L10 PtZn (space group P4/mmm) by PBE -> lowest optical phonon at the zone centre (negative if imaginary) 147.4 cm⁻¹
monoclinic ordered Sn0.5Ge0.5O2 (space group #14), +0.8% biaxial strain in the (001) plane by PBEsol -> lattice constant a 4.947 Å, lattice constant b 4.950 Å, lattice constant c 4.900 Å, density 7.078 g/cm³, mean distance to the nearest neighbour 1.926 Å, shortest distance from Ge to its first shell of neighbours 1.870 Å
ordered W0.5Mo0.5S2, isolated sheet by r²SCAN -> ionization potential 6.0 eV
orthorhombic SrZrO3 (space group #38) by PBEsol (remark: doubtful: it includes the strain energy of another functional's geometry) -> energy relative to the Pm-3m structure -4.48 meV/atom
SnLaSbTe4, sheet by PBEsol+SOC -> theoretical band gap 0.3 eV
cubic TiO2 (space group #227) by GFN1-xTB (tight binding) -> energy relative to the P3121 structure 9.80 meV/atom
BeS2 (space group Cccm), +1.5% biaxial strain in the (001) plane by SCAN -> electron effective mass 0.33 m_e
orthorhombic ThVB4 (space group #65) by PBEsol -> lowest optical phonon at the zone centre (negative if imaginary) 139.2 cm⁻¹
tetragonal SnCdSe2 (space group #123) by PBE -> density of states within about 0.2 eV of the Fermi level 0.198 states/eV per atom
orthorhombic Mn2Fe3Ni7 (space group #69), +0.5% biaxial strain in the (001) plane by r²SCAN -> density of states within about 0.4 eV of the Fermi level 0.645 states/eV per atom, spin polarisation near the Fermi level -52.22 %, largest spin moment on one atom 3.389 μB
PtS2 (space group P63mc) by PBEsol+SOC -> theoretical band gap 0.6 eV [experiment: PtS2 (P-3m1): band gap = 0.95 eV]
CdBrI, isolated sheet, +1.6% biaxial strain in its plane by PBEsol (remark: doubtful) -> ionization potential 6.6 eV
cubic Ni3Sb (space group #221) by PBEsol -> volume 12 Å³/atom [experiment: Ni3Sb (Pmmn): volume = 13.02 Å³/atom (diffraction)]
tetragonal W2CoAl5 (space group #123), +0.5% uniaxial strain along [100] by LAK -> theoretical band gap 0.0 eV
trigonal NaPSeTe (space group #156), at 1.5 GPa by PBEsol -> volume 29 Å³/atom
NaCl-type NaI, -4.5% uniaxial strain along [111] by GW (G₀W₀@LDA) -> theoretical smallest direct gap 5.446 eV [experiment: unstrained NaI (rock salt, Fm-3m): band gap = 5.9 eV (mostly low-temperature values)]
delta3-MoN, at 10 GPa, started as P63mc by PET-MAD-S 1.6 (machine-learned potential) -> enthalpy relative to the NiAs type structure -20.92 meV/atom
trigonal HfSnSSe3 (space group #156) by r2SCAN+rVV10 -> hole mass (harmonic mean over directions) 0.294 m_e
orthorhombic RhCoCuNi (space group #25), Pmm2 order with 50% unlike pairs by PBEsol -> density of states within about 0.4 eV of the Fermi level 1.322 states/eV per atom, spin polarisation near the Fermi level -50.74 %, largest spin moment on one atom 1.846 μB
tetragonal GeBiSbTe4 (space group #119) by WC -> volume 32 Å³/atom
ScAlO3 perovskite (space group #62), +3% uniaxial strain along [001] by PBEsol -> lattice constant a 5.195 Å, lattice constant b 7.143 Å, lattice constant c 5.073 Å, density 4.232 g/cm³, mean distance to the nearest neighbour 1.943 Å, shortest distance from Al to its first shell of neighbours 1.903 Å [experiment: ScAlO3 (Pnma): a = 5.231, b = 7.2, c = 4.936 Å (293 K, diffraction, on the paper's own axes); unstrained ScAlO3 (perovskite, Pnma): density = 4.28 g/cm³]
tetragonal BaPbO2S (space group #123), at 4.5 GPa by PW91 (remark: doubtful) -> density of states within about 0.2 eV of the Fermi level 0.237 states/eV per atom
rhombohedral Ti2NbTa2C5 (space group #160) by PBEsol -> density of states within about 0.2 eV of the Fermi level 0.320 states/eV per atom
Suzuki-type Li6CoCl8 by r²SCAN -> largest spin moment on one atom 2.590 μB
tetragonal Ba3HfZr2O9 (space group #123) by PBE (remark: doubtful) -> hole mass (harmonic mean over directions) 1.864 m_e
monoclinic ScGaO3 (space group #8) by MACE-MPA-0 (machine-learned potential) -> volume 12 Å³/atom
monoclinic Zn2GeSiN4 (space group #7) by HSE06@PBE -> theoretical smallest direct gap 4.249 eV
orthorhombic Pb2ZrTiO6 (space group #25), -1.5% biaxial strain in the (001) plane by rev-vdW-DF2 (remark: doubtful) -> hole mass (harmonic mean over directions) 0.516 m_e
orthorhombic ordered Ta0.5Nb0.5O2 (space group #65), at 3 GPa by PBEsol -> longest distance from O to its first shell of neighbours 2.066 Å, change in volume -1.113 %
hexagonal MoVP2I2 (space group #187), at 1 GPa by rev-vdW-DF2 -> density of states within about 0.2 eV of the Fermi level 0.924 states/eV per atom, spin polarisation near the Fermi level 53.45 %, largest spin moment on one atom 1.456 μB
cubic TiSiO4 (space group #216), at 6 GPa by r²SCAN -> electron effective mass 3.38 m_e
Cs2SnGeBr6 (space group P4/m), on the lattice of Cs2SnGeI6 by r²SCAN -> theoretical band gap 1.2 eV [experiment: unstrained Cs2SnGeBr6 (alloy, Pm-3m): band gap = 1.9 eV (diffuse reflectance)]